Computed values

YSc$_2$N$_3$ (yttrium scandium nitride) (P$\bar{3}$m1, No. 164) / DFT (r2SCAN) / lattice thermal conductivity along the most conductive direction at room temperature (BTE, r2SCAN) 16.38 W/(m·K)
SnAsTe$_3$ (R3m, No. 160) / optB86b-vdW / enthalpy of formation -0.1 eV/atom
CaMgF$_4$ (calcium magnesium fluoride) (P2$_1$/c, No. 14) / DFT (r2SCAN) / V/N 12 Å^3/atom
Fe$_{13}$Si$_2$ (iron silicide) (P$\bar{1}$, No. 2), ($\bar{2}$11) surface / DFT (r2SCAN) / surface energy per unit area 2.4 J/m²
Ga$_2$V$_4$O$_9$ (gallium vanadium oxide) (P$\bar{3}$c1, No. 165) / hybrid DFT (HSE06) / calculated lowest direct bandgap 2.32 eV / calculated electronic band gap E$_g$ with SOC included 2.32 eV
luzonite-type InGa$_3$N$_4$ / r2SCAN with the gap of HSE06, with independent particles / imaginary part of the film's refractive index at 532 nm 0.17 / film refractive index at 532 nm 2.61
ZnIn$_5$O$_8$ (zinc indium oxide) (F$\bar{4}$3m, No. 216) / DFT (r2SCAN) / enthalpy of formation -1.7 eV/atom
MnCo6Si (Amm2) / DFT (r2SCAN) / enthalpy of formation -0.2 eV/atom
rocksalt titanium carbide / phonons alone in PBEsol, at 300 K / electron mean free path at room temperature 22.2 nm
LaBi$_3$Ni$_4$O$_{12}$ (lanthanum bismuth nickel oxide) (P1, No. 1) / r2SCAN+U / rigidity modulus 64 GPa / elastic modulus (E) 167 GPa
Rb2SiS3 (C2/m) / r2SCAN+rVV10 / K$_0$ 21 GPa
dysprosium niobate (I4$_1$/amd, No. 141) / DFT (r2SCAN) / ion-clamped dielectric constant (r²SCAN) 3.79
Ca$_3$Ga$_2$P$_4$ (calcium gallium phosphide) (C2/c, No. 15) / DFT (r2SCAN) / enthalpy of formation -1.0 eV/atom
SrMg$_2$Zn$_3$ intermetallic (Cmcm, No. 63) / DFT (r2SCAN) / net magnetization 0.0 μ_B/atom
Gd2Ti2O7 (Fd-3m), (110) surface / DFT (r2SCAN) / ionisation energy 5.9 eV
Ba₂CuTeO₆ (C2/m) / r2SCAN+U / V/N 14 Å^3/atom; vs experimental value: Ba2CuTeO6 (I4/m): volume 13.50 Å³/atom (diffraction)